Simulation summary

Crystal  Symmetry  Case  Method  Remark  Result  measured
SnGeSi6  I-4  +1.2% biaxial strain in the (100) plane  r2SCAN  -  theoretical bandgap 0.58 eV  -
MnFeCo3Ni3  Cccm  -  SevenNet-l3i5 (machine-learned potential)  -  Voigt–Reuss–Hill shear modulus 90.45 GPa; aggregate Young's modulus Y (VRH) 234.8 GPa; frequency of the highest optical mode at Γ in the computed cell 309.0 cm-1; energy relative to the C2/m ordering -15.53 meV atom⁻¹; ν_VRH 0.298; longitudinal wave velocity of the polycrystalline aggregate 5.967 km/s  -
orthorhombic KNp2Te6  Immm, orthorhombic  +1% biaxial strain parallel to (001)  vdW-DF2  doubtful: the k-mesh, or the interpolation on it, may be too coarse  maximum atom-resolved spin moment 3.404 Bohr magnetons  -
cubic MnFeSi2  Fm-3m, cubic  -  PBEsol  -  c44 124.0 GPa; ν_VRH 0.292; longitudinal wave velocity of the polycrystalline aggregate 7.932 km/s; transverse wave speed cT in a polycrystalline solid 4.301 km/s; Debye temperature (elastic) 655.0 K  -
Mo2IrAg2Pt3  Pmm2  -  optB86b-vdW  doubtful: it includes the strain energy of another functional's geometry  enthalpy of formation 0.02 eV atom⁻¹  -
orthorhombic ordered Sn0.5Ge0.5Se  Pmn2_1, orthorhombic  +0.5% axial strain in the [100] direction  rev-vdW-DF2  doubtful  conduction-band effective mass 0.23 m_e  -
WRu8  I4/mmm  -  PET-OMat-S (machine-learned potential)  -  enthalpy of formation 0.09 eV atom⁻¹  -
monoclinic CaMg5ZnCu  C2/c, monoclinic  -  PBEsol  -  V/N 21.7 A^3/atom  -
trigonal ZrNb2MoS8  P3m1, trigonal  -  rev-vdW-DF2  -  V/N 19.7 A^3/atom  -
Ti2Mn2VNiAl2  P-4m2  -  TM  -  magnetization M 0.74 μB per atom  -
orthorhombic C4H6O2  Fdd2, orthorhombic  pressure: 4 GPa  HSE06+D3  -  theoretical smallest direct gap 6.316 eV  -
tetragonal Cu3AsS4  I-42m, tetragonal  +1.2% biaxial strain parallel to (100)  PBEsol  -  V/N 18.0 A^3/atom  unstrained Cu3AsS4 (Pmn21): volume 18.27 Å³/atom (diffraction)
cubic Ti3Cr5  Im-3m, cubic  same cell size and shape as V3Cr5  AM05  -  magnetization M 0.00 μB per atom  -
cubic Mo4NiGaS8  F-43m, cubic  -  TM  doubtful: it includes the strain energy of another functional's geometry  enthalpy of formation -0.79 eV atom⁻¹  -
cubic Fe2Pt  Fd-3m, cubic  parallel magnetic moments  HSEsol  -  maximum atom-resolved spin moment 2.948 Bohr magnetons  -
CaYAu2Sn2  P-3m1  on the lattice of CaYCu2Sn2  SOGGA  -  N(E) within ~0.2 eV of EF 0.427 states/eV per atom  -
monoclinic TiV3O8  Pm, monoclinic  -  r2SCAN  -  maximum atom-resolved spin moment 1.082 Bohr magnetons  -
tetragonal La3Pd2  I4/mmm, tetragonal  same cell size and shape as La3Cu2  r2SCAN  -  theoretical bandgap 0.00 eV  -
orthorhombic Ga2Sn4BiAs  Aem2, orthorhombic  +1.2% biaxial strain parallel to (001)  r2SCAN  -  maximum first-shell Ga–neighbour separation r_max 2.697 Å; perpendicular strain ε⊥ along the (001) normal -1.183 %  -
PbMg2SeTe2  Cm  -  OFR2  -  direction-averaged hole mass mh (harmonic mean) 0.696 m_e  -
Cs3Ag2I  P4/mmm  +3% uniaxial strain along [100], other dimensions held  HSE06  -  theoretical smallest direct gap 1.313 eV; strain energy per atom 2.151 meV atom⁻¹; applied uniaxial stress (σ > 0 for tension) 0.455 GPa  -
monoclinic V2Hf2O7  C2/m, monoclinic  -  r2SCAN  -  magnetization M 0.36 μB per atom  -
Yb3InC  Pm-3m  -1.5% uniaxial strain along [111], other dimensions held  PBEsol  4f levels left out  theoretical bandgap 0.00 eV  -
monoclinic Pd3CoPtNi5  Pm, monoclinic  +3% biaxial strain parallel to (001)  BEEF-vdW  -  N(E) within ~0.2 eV of EF 1.418 states/eV per atom; spin polarization around the Fermi energy -73.73 %; maximum atom-resolved spin moment 1.918 Bohr magnetons  -
rhombohedral Y4SeO2  R-3m, rhombohedral  -  r²SCAN+D3(BJ)-ATM  -  N(E) within ~0.2 eV of EF 0.432 states/eV per atom  -
CrRh4NiAl2  P4/mmm  -  PBEsol  -  V/N 12.9 A^3/atom  -
trigonal TiTa2S2Se4  P3m1, trigonal  -  HSE06+D3(BJ)  -  N(E) within ~0.2 eV of EF 0.445 states/eV per atom  -
trigonal BaOsGeO6  P312, trigonal  -  SevenNet-l3i5 (machine-learned potential)  without LO-TO splitting  highest phonon wavenumber at q = 0 (without LO–TO splitting) 716 cm-1  -
tetragonal ordered Ti0.8Zr0.2Fe  P4/mmm, tetragonal  -  MACE-MPA-0 (machine-learned potential)  -  bulk modulus K 172 GPa  -
monoclinic CdClI  C2/m, monoclinic  -  rev-vdW-DF2  -  conduction-band effective mass 0.27 m_e  -
orthorhombic CdZnSnO4  Pmma, orthorhombic  -3% axial strain in the [001] direction  PBEsol  doubtful  direction-averaged hole mass mh (harmonic mean) 3.043 m_e  -
Cd4MgS5  I-4m2  -  PET-MAD-S 1.6+D3(BJ) (machine-learned potential)  -  Voigt–Reuss–Hill shear modulus 15.11 GPa; aggregate Young's modulus Y (VRH) 41.90 GPa; c11 87.53 GPa; c12 40.59 GPa; c13 56.60 GPa; c33 71.75 GPa  -